DFT results

Q: What does HISS give for Heusler ScCo2Sn (at 15 GPa)?
A: The electronic density of states near the Fermi level (within about 0.2 eV) is 0.439 states/eV per atom, the spin polarization around the Fermi energy is -54.48 % and the largest local spin magnetic moment μ_spin is 1.739 Bohr magnetons.
When ScCo2Sn (Fm-3m) at ambient pressure is measured, the ordered moment is 0.55 μB (for Co, magnetization at 5 K).

Task: estimate the LDA+SOC result for cubic ZnCu2 (space group Fd-3m).
Answer: electronic density of states near the Fermi level (within about 0.2 eV) 0.364 states/eV per atom

Task: estimate the r²SCAN+SOC result for orthorhombic Ru2C (space group Pnnm).
Answer: E_f 0.3 eV atom⁻¹

Task: estimate the HSE06 result for cubic LiScNiSi (space group F-43m) (+2.4% biaxial strain in the (001) plane, other dimensions held).
Answer: softest optical mode frequency at q = 0 (negative if unstable) 188.6 cm-1

Q: What does r²SCAN give for tetragonal BaZnAl3 (space group I-4m2)?
A: The calculated VBM–CBM gap is 0.0 eV.

Task: estimate the MACE-MPA-0 (machine-learned potential) result for tetragonal Cd2SiO4 (space group I-42d) (on the lattice of Zn2SiO4).
Answer: softest optical mode frequency at q = 0 (negative if unstable) 44.62 cm-1

Q: What does HSEsol give for trigonal HgCdTe2 (space group P3m1) (on the lattice of PbCdTe2)?
A: The calculated VBM–CBM gap is 0.2 eV.

Task: estimate the r²SCAN+rVV10 result for Fe2Pd3Au (space group P4/mmm).
Answer: E_f -0.1 eV atom⁻¹

Q: What does HISS give for monoclinic LaAlSeS (space group Pm) (remark: doubtful: the cell and its end members may not have kept one structure)?
A: The LaAlSe2–LaAlS2 mixing energy (Pmn21 endmembers as reference) is 11.97 meV atom⁻¹.

Task: estimate the LDA result for tetragonal Mg3Zr (space group P4/mmm).
Answer: electronic density of states near the Fermi level (within about 0.2 eV) 0.605 states/eV per atom and mean Fermi velocity ⟨vF⟩ 4.836 10⁵ m/s

Task: estimate the optB88-vdW result for Sr3YO (space group Pm-3m).
Answer: electronic density of states near the Fermi level (within about 0.2 eV) 1.077 states/eV per atom

Task: estimate the HSE06 result for rhombohedral LaCu2Al (space group R-3m).
Answer: calculated VBM–CBM gap 0.0 eV

Task: estimate the optPBE-vdW result for K2PtP2 (space group Cmcm).
Answer: mean atomic volume 27 Å³/atom

Task: estimate the HSE06 result for tetragonal Mn2OSe (space group I-42d) (remark: not the ground state).
Answer: mh* (harmonic average over directions) 0.464 m₀ and largest local spin magnetic moment μ_spin 4.304 Bohr magnetons

Task: estimate the HISS result for rhombohedral CdHgSTe (space group R3m) (-3.6% biaxial strain in the (10-10) plane, other dimensions held).
Answer: calculated smallest direct gap 0.190 eV, ΔE vs. the undeformed cell 30.97 meV atom⁻¹ and half-trace of the in-plane stress tensor (compression negative) -4.958 GPa

Q: What does r²SCAN give for cubic Cd3PbSe4 (space group Pm-3m)?
A: The E_f is -0.6 eV atom⁻¹.

Task: estimate the GGA-PBEsol result for trigonal Mg3ZnO4 (space group P3m1) (+0.75% biaxial strain in the (0001) plane).
Answer: mean atomic volume 12 Å³/atom

Q: What does HSEsol give for Cu2GeS3 (space group Imm2) (-2.25% uniaxial strain along [010])?
A: The ΔE vs. the undeformed cell is 3.211 meV atom⁻¹ and the uniaxial stress σ (positive in tension) is -2.517 GPa.

Q: What does HSE06 give for rhombohedral InGeSbSe4 (space group R3m) (+2.25% shear strain between [11-20] and [0001])?
A: The calculated VBM–CBM gap is 0.2 eV.

Task: estimate the r²SCAN result for L10 VIr (+0.5% biaxial strain in the (100) plane).
Answer: electronic density of states near the Fermi level (within about 0.2 eV) 1.043 states/eV per atom, mean Fermi velocity ⟨vF⟩ 4.564 10⁵ m/s, ΔE vs. the undeformed cell 1.317 meV atom⁻¹ and half-trace of the in-plane stress tensor (compression negative) 2.920 GPa

Q: What does r²SCAN+rVV10 give for 2H-MoTe2 (+1% uniaxial strain along [11-20])?
A: The ΔE vs. the undeformed cell is 0.854 meV atom⁻¹ and the uniaxial stress σ (positive in tension) is 1.130 GPa.

Q: What does PET-MAD-S 1.6 (machine-learned potential) give for orthorhombic SrLa2Al2 (space group Cmmm) (remark: without LO-TO splitting)?
A: The top zone-centre optical mode is 297 cm-1.

Q: What does r²SCAN give for orthorhombic Sr6SiGeO2 (space group Imm2)?
A: The mh* (harmonic average over directions) is 0.134 m₀, the maximum zone-centre vibrational frequency of the computational cell is 350.6 cm-1 and the Sr3SiO–Sr3GeO mixing energy (Imma endmembers as reference) is 0.026 meV atom⁻¹.

Task: estimate the r²SCAN+rVV10 result for stannite-type Cu2MnSnSe4 (+2% biaxial strain in the (001) plane).
Answer: net magnetic moment μ 0.6 μB/atom